Computed values

| Compound | Symmetry | System | Theory | V/N [A^3/atom] | expt. |
|---|---|---|---|---|---|
| Sn6S | P-31c | +0.5% biaxial strain in the (0001) plane | GFN1-xTB (tight binding) | 20 | - |
| ZrNbTa2Si2 | Amm2 | at 6 GPa | DFT (LDA) | 16 | - |
| Hf3Zr | Pmm2 | +2.4% biaxial strain in the (010) plane | DFT-PBEsol | 22 | - |
| Mg2Zn2S3Se | Amm2 | -2% biaxial strain in the (100) plane | optB88-vdW | 22 | - |
| SrHg | Pm-3m | - | DFT (r2SCAN) | 31 | volume = 30.16 Å³/atom (diffraction) |
| willemite-II Si3N4 | I-43d | - | PBEsol+D3 | 10 | Si3N4 (P63/m): volume = 10.39 Å³/atom (150 K, diffraction) |
| TiTaSnTe6 | P3m1 | at 4 GPa | vdW-DF-C09 | 26 | - |
| SnSiO4 | Pnc2 | - | rigid-ion Morse (force field) | 11 | - |
| Cs2HfI6 | Fm-3m | - | PET-OMAD-S (machine-learned potential) | 42 | volume = 43.46 Å³/atom (diffraction) |
| GeSi2 | Cm | +1.5% uniaxial strain along [001] | PET-OMat-S (machine-learned potential) | 22 | - |
| LaLuO3 (lanthanum lutetium oxide) | P3m1 | - | DFT (LDA) | 14 | - |
| HfZr | P-6m2 | at 3 GPa | DFT-PBE | 22 | - |
| layered lithium niobite | - | +1% biaxial strain in the (0001) plane | DFT-PBE | 10 | unstrained LiNbO2 (P63/mmc): volume = 9.66 Å³/atom (diffraction) |
| Na2O (sodium monoxide) | Pn-3m | - | DFT (r2SCAN) | 21 | Na2O (Fm-3m): volume = 14.25 Å³/atom (diffraction) |
| Pb2TiSnO6 | P4mm | -2% uniaxial strain along [110] | rVV10 | 15 | - |
| SnSbF | P-6m2 | - | WC | 20 | - |
| Ba2LaNbO6 | C2/m | +0.75% biaxial strain in the (010) plane | PET-OMat-S (machine-learned potential) | 17 | unstrained Ba2LaNbO6 (C2/m): volume = 16.10 Å³/atom (diffraction) |
| Co2Ir | I4/mmm | at 10 GPa | CHGNet 0.3.0 (machine-learned potential) | 12 | - |
| Ba2LaRuO6 | C2/m | - | vdW-DF-cx | 16 | Ba2LaRuO6 (P-1): volume = 15.59 Å³/atom (diffraction) |
| omega-titanium | - | - | DFT-PBE | 17 | Ti (P63/mmc): volume = 17.64 Å³/atom (diffraction) |
| InBN2 | P-6m2 | - | rev-vdW-DF2 | 15 | - |
| Ti2HfMoSi4 | Pmm2 | - | DFT-PBE | 16 | - |
| HfO2 | P42/nmc | -1.5% uniaxial strain along [001] | PET-OMAD-S (machine-learned potential) | 11 | unstrained HfO2 (P21/c): volume = 11.53 Å³/atom (diffraction) |
| ZnHgSSe | Pmm2 | -3% biaxial strain in the (001) plane | DFT (r2SCAN) | 24 | - |